DFT results

Calculations on W (Im-3m) (-1.5% uniaxial strain along [110]) with r2SCAN meta-GGA yield an average volume per atom of 16 Å³/atom. In experiments on unstrained W (Im-3m), the volume is 15.85 Å³/atom (diffraction).